When CoRhAl2 (Fm-3m) is calculated with r2SCAN meta-GGA, the bulk modulus B is 187 GPa.

We ran r2SCAN meta-GGA on B2 RbF and found that its bulk modulus B is 37 GPa. In experiments on RbF (Fm-3m), the bulk modulus is 30.1 GPa (4.2 K).

We ran r2SCAN meta-GGA on PrMgGa (P-62m) and found that its bulk modulus B is 58 GPa.

We ran r2SCAN meta-GGA on La3Mg3Pd2In (P-62m) and found that its bulk modulus B is 57 GPa.

We ran r2SCAN meta-GGA on Pt7InGe2 (I4/mmm) and found that its bulk modulus B is 208 GPa.

When La2MnRh2 (Immm) is calculated with r2SCAN meta-GGA, the bulk modulus B is 83 GPa.

When SrCo4Ge6 (I-42m) is calculated with r2SCAN meta-GGA, the bulk modulus B is 129 GPa.

We ran r2SCAN meta-GGA on Pd4AuBi (C2/m) and found that its bulk modulus B is 149 GPa.

When Ba2AgZn3Ga4 (P-4m2) is calculated with r2SCAN meta-GGA, the bulk modulus B is 53 GPa.

We ran r2SCAN meta-GGA on TaCo2B4 (Immm) and found that its bulk modulus B is 313 GPa.

We ran r2SCAN meta-GGA on Y4Ga2O9 (P2_1/c) and found that its bulk modulus B is 123 GPa.

When FeTi3(PO4)6 (R3) is calculated with r²SCAN+U, the bulk modulus B is 47 GPa.